Computed values

compound  symmetry  system  observed  functional  remark  result
BaNbO3  P63/mmc, hexagonal  electron carriers  -  r²SCAN with spin–orbit coupling  The undoped crystal's own electrons and holes change the coefficient by 10 μV/K or more up to 10¹⁹ per cm³ at 300 K, up to 10²⁰ at 600 K and up to 10²¹ at 900 K, and the second set's often at heavier doping and lower temperature too. Those values, of which some even have their sign reversed, hang on the gap, and on giving electrons and holes the same relaxation time. r2SCAN usually makes a gap too narrow. HSE06 gives these bands a gap of 0.84 eV  highest power factor over relaxation time (300 K) 8.1 ×10¹⁰ W/(m K² s); highest power factor over relaxation time (600 K) 23 ×10¹⁰ W/(m K² s); highest power factor over relaxation time (900 K) 35 ×10¹⁰ W/(m K² s)
SnSe2  I-42d, tetragonal  at 300 K  SnSe2 (P-3m1): thermal conductivity 0.9 W/(m K) (single crystal, along c, 300 K, laser flash)  r²SCAN+rVV10  -  lattice thermal conductivity 1.4 W/(m K); isotopically pure lattice thermal conductivity 1.4 W/(m K); lattice thermal conductivity in 100 nm grains 1.1 W/(m K); lattice thermal diffusivity 1.0 mm²/s; isochoric heat capacity 1.30 MJ/(m³ K); heat capacity weighted anharmonic linewidth percent of frequency 1.5